Simulation summary

* Au1 H1 La1 Sb1 (P3m1): DD-r2SCANH theoretical energy band gap 0.6 eV
* Cu1 Mg1 P1 (P4/nmm): PBE0 theoretical energy band gap 1.3 eV
* Lu1 P2 Ti2 Zr1 (I4mm), (001) plane strained biaxially by +1.5%, remaining dimensions unchanged: HSE06 theoretical energy band gap 0.0 eV
* As1 Ba2 N1 Zn1 (P21/m): PBEsol+D3(BJ) theoretical energy band gap 0.6 eV
* Ag1 Au2 Cu2 Sn1 (P-4m2): HSE06 theoretical energy band gap 0.0 eV
* beta-PbO2 (P42/mnm): HSE06 theoretical energy band gap 0.0 eV; vs measured: optical gap 1.7 eV (β)
* In1 N3 Sc2 (I4/mmm), at 10 GPa: HSE06 theoretical energy band gap 1.5 eV
* 2H-BaNiO3 (P63/mmc), uniaxial strain ε = -2% along [0001]: HISS+SOC theoretical energy band gap 4.0 eV
* rocksalt CdS, (110)-plane biaxial strain: -1%: v2-sregTM theoretical energy band gap 0.6 eV; vs measured: unstrained CdS (P63mc): band gap 2.4 eV (295 K)
* HgAl4As4S (R3m): HISS theoretical energy band gap 2.5 eV
* Cr1 Fe1 Ta2 (Fm-3m): v2-sregTM theoretical energy band gap 0.0 eV
* Be1 S4 Te1 Zn4 (R3m): HSE06 theoretical energy band gap 1.3 eV
* Bi1 Li2 Te4 Y1 (P2/m): HSE06 theoretical energy band gap 1.8 eV
* Cu2 La1 Si1 (R-3m): HSE06 theoretical energy band gap 0.0 eV
* ordered HgS0.5Se0.25Te0.25 (I-42m), using the Cd4S2SeTe cell parameters: vdW-DF3-opt2 theoretical energy band gap 0.0 eV
* MoAlB MAB phase: vdW-DF2 theoretical energy band gap 0.0 eV; vs measured: band gap 0 eV (metallic, no gap)
* ordered SnS0.2Se0.6Te0.2 (R3m): SCAN0 (remark: doubtful) theoretical energy band gap 0.9 eV
* CdIn2GeSbAs3 (Cm), -0.75% uniaxial strain along [010]: PBEsol theoretical energy band gap 0.0 eV
* C3 Ge3 Si2 (Fmm2): HSE06 theoretical energy band gap 0.9 eV
* Cu (Fm-3m), uniaxial strain ε = -2% along [001]: HSE06 theoretical energy band gap 0.0 eV; vs measured: unstrained Cu (Fm-3m): band gap 0 eV (a metal, no gap)
* Cu4 Ge2 Ti3 (P-62m): r2SCAN+SOC theoretical energy band gap 0.0 eV
* Mo1 Nb6 Sn1 (Pm-3): PBEsol theoretical energy band gap 0.0 eV
* Mg2Zn4Se5Te (P3m1): HSE06 theoretical energy band gap 1.6 eV
* BaCd2AgGe (I4mm): vdW-DF-C09 theoretical energy band gap 0.0 eV